NaCuH2S2 [Pccm], +0.5% biaxial strain in the (010) plane by r²SCAN => volume per atom 16.4 Å^3/atom
CdCoSeTe [Cm] by PET-OMat-S (machine-learned potential) => Hill shear modulus 11.89 GPa, Hill-averaged Young's modulus 32.23 GPa, highest zone-center phonon frequency of the computed cell 214.4 cm⁻¹, Voigt-Reuss-Hill Poisson ratio ν_VRH 0.355, vL (polycrystal) 3.074 km/s, isotropic aggregate VS 1.458 km/s
As4In6NP [Pmm2] by GGA-PBEsol => volume per atom 25.2 Å^3/atom
CoNi2Ru [Cc], +2.4% strain along the [100] axis, no transverse cell relaxation by r²SCAN => net spin moment 1.04 μB/atom
HfZr2O6 [I4/mmm], at 6 GPa by GGA-PBEsol => lattice constant a 3.546 Å, c lattice constant 15.04 Å, theoretical density 8.023 g/cm3, mean distance to the closest neighbouring atom 2.168 Å, shortest bond length from Zr to its first coordination sphere 2.174 Å, maximum distance from Zr to its first-shell neighbors 2.176 Å
BaHfO2S [P4/mmm] by r²SCAN => theoretical minimum direct energy gap 2.856 eV
C3N8Si3 [Pm] by GGA-PBEsol => volume per atom 8.2 Å^3/atom
C4PbSi3 [P3m1] by GGA-PBEsol => volume per atom 12.1 Å^3/atom
TaCrN2 [P3m1] by r²SCAN => electronic density of states near the Fermi level (within about 0.2 eV) 0.377 states/eV per atom, Fermi-surface average of vF 4.269 10⁵ m/s, degree of spin polarisation around EF 3.85 %, largest on-site spin moment 2.005 Bohr magnetons
anatase (titanium(IV) oxide), +1.5% (100) biaxial strain by GFN1-xTB (tight binding) => E_strained − E_unstrained 1.553 meV per atom, avg. in-plane stress (+ = tension) 1.581 GPa
A15 IrMo3, +1.2% (001) biaxial strain by r²SCAN => theoretical band gap Eg 0.00 eV; vs experimental value: unstrained IrMo3 (Pm-3n): band gap 0 eV (a metal, no gap)
LuO8Ta2Y [C2], +1.2% (001) biaxial strain by GGA-PBE (remark: doubtful) => CBM effective mass 1.45 m_e
Ba2O6SnTi [P4/mmm], pressure: 4 GPa by r²SCAN => lattice constant a 4.043 Å, c lattice constant 8.055 Å, theoretical density 6.774 g/cm3, mean distance to the closest neighbouring atom 2.157 Å, shortest bond length from Sn to its first coordination sphere 2.022 Å, maximum distance from Sn to its first-shell neighbors 2.084 Å
HfNi5 [F-43m], +3% uniaxial strain along [110] by GGA-PBE => volume per atom 12.6 Å^3/atom
PbHgSe2, sheet by DFT-LDA (remark: doubtful) => E_vac − E_CBM 5.33 eV
ordered Sn0.5Si0.5O2 [F-43m], in the TiSiO4 lattice by GGA-PBEsol => elastic modulus C11 153.6 GPa, elastic modulus C12 154.4 GPa, elastic modulus C44 14.91 GPa
Li2SiO3 (dilithium metasilicate) [Cmc21] by revPBE (remark: doubtful: it includes the strain energy of another functional's geometry) => formation energy from the elements -2.40 eV atom⁻¹; vs experimental value: formation enthalpy -1648.1 kJ/mol, or -2.8469 eV/atom (298 K)
F3In2La2N3 [Pm] by SevenNet-l3i5+D3(BJ) (machine-learned potential) => lowest Γ-point phonon frequency excluding acoustic modes (imaginary reported as negative) 49.71 cm⁻¹
CoFe2Ni [P4/mmm] by MACE-MPA-0 (machine-learned potential) => formation energy from the elements 0.00 eV atom⁻¹
N7Ru6Ta [R-3] by GGA-PBEsol (remark: doubtful: the average over energy may be far from the value at the Fermi level itself, and can even change the other way) => electronic density of states near the Fermi level (within about 0.4 eV) 0.500 states/eV per atom
Au3Pd [Pmmn], in the Au3In lattice by GGA-PBE => mean distance to the closest neighbouring atom 2.951 Å, average distance from the Pd site to its 12 nearest neighbors 2.989 Å
ZrGeSi2O8 [P2/m], +1% biaxial strain in the (100) plane by DFT-LDA => CBM effective mass 0.64 m_e
Au3La2Sb [Pmm2], -0.5% (001) biaxial strain by GGA-PBE => electronic density of states near the Fermi level (within about 0.2 eV) 0.537 states/eV per atom, E_strained − E_unstrained 0.494 meV per atom, avg. in-plane stress (+ = tension) -0.503 GPa
O6Si2Sn [C2], +2% strain along the [100] axis, no transverse cell relaxation by DFT-LDA => E_strained − E_unstrained 0.521 meV per atom, uniaxial tensile stress (negative in compression) 0.986 GPa
Si2Sn [I4/mmm], -0.75% (110) biaxial strain by GGA-PBEsol => lattice constant a 3.325 Å, c lattice constant 10.09 Å, theoretical density 5.207 g/cm3, mean distance to the closest neighbouring atom 2.658 Å, shortest bond length from Si to its first coordination sphere 2.504 Å, maximum distance from Si to its first-shell neighbors 2.524 Å
Cu4RbS3 [P4/mmm], [110]–[001] shear strain: +5.4% by PET-OMat-S (machine-learned potential) => E_strained − E_unstrained 3.242 meV per atom, shear component of the stress tensor 1.044 GPa
LiMg [P4/mmm] by PET-MAD-S 1.6 (machine-learned potential) (remark: doubtful) => volume per atom 20.2 Å^3/atom
CdHgSeTe [Pmm2] by Stillinger-Weber (force field) => volume per atom 30.8 Å^3/atom
ordered CdSe0.5Te0.5 [R-3m] by GGA-PBE => volume per atom 26.3 Å^3/atom
SnO2 (tin(IV) oxide) [I-4] by GGA-PBE => volume per atom 24.3 Å^3/atom; vs experimental value: SnO2 (P42/mnm): volume 11.92 Å³/atom (diffraction)
bcc elemental antimony by vdW-DF => electronic density of states near the Fermi level (within about 0.4 eV) 0.704 states/eV per atom, Hill shear modulus 12.97 GPa, Hill-averaged Young's modulus 35.58 GPa, Voigt-Reuss-Hill Poisson ratio ν_VRH 0.371, vL (polycrystal) 3.060 km/s, isotropic aggregate VS 1.384 km/s; vs experimental value: Sb (A7, R-3m): shear modulus 19.6 GPa; Sb (R-3m): Young's modulus 78 GPa (293 K), Poisson's ratio 0.33 (293 K); Sb (rhombohedral, R-3m): longitudinal speed of sound 3.14 km/s (293 K); Sb (α-As type, R-3m): transverse speed of sound 1800 m/s
CO2 [C2221] by r²SCAN => theoretical band gap Eg 7.82 eV